Simulation summary

CuAgAl₂S₃Te (P1, no. 1), P1-ordered, unlike-pair fraction 50% / DFT-PBEsol / formation energy: -0.58 eV per atom
Ta₄RuFe₃ (P4/mmm, no. 123) / PET-OMat-S (machine-learned potential) / formation energy: -0.20 eV per atom
Hf₂IrRhPd₂Ga₂ (P-4m2, no. 115) / DFT-PBEsol / formation energy: -0.78 eV per atom
SrLiSb (P6₃/mmc, no. 194) / WC / formation energy: -1.04 eV per atom
CoFe₂Si (Fm-3m, no. 225) / DFT (LDA) / formation energy: -0.32 eV per atom
In₃GaP₃As (Cm, no. 8) / PET-OMAD-S (machine-learned potential) / formation energy: -0.23 eV per atom
InSbS₂ (P2/m, no. 10) / PET-MAD-S 1.6 (machine-learned potential) / formation energy: -0.46 eV per atom
Ca₃Ag₄In₂ (C2/m, no. 12) / PET-OMAD-S (machine-learned potential) / formation energy: -0.34 eV per atom
TaB2 (R-3m) / TPSS (remark: doubtful: it includes the strain energy of another functional's geometry) / formation energy: -0.68 eV per atom [experiment: TaB2 (P6/mmm): formation enthalpy = -189 kJ/mol (at 298 K, by fluorine bomb calorimetry)]
Ti₂TaRu (Ama2, no. 40) / DFT-PBEsol / formation energy: -0.27 eV per atom
ZnAlInS₂Te₂ (C2, no. 5) / PBEsol+D3(BJ) / formation energy: -0.57 eV per atom
TiSe5 (Cmcm) / r2SCAN+rVV10 / formation energy: -0.65 eV per atom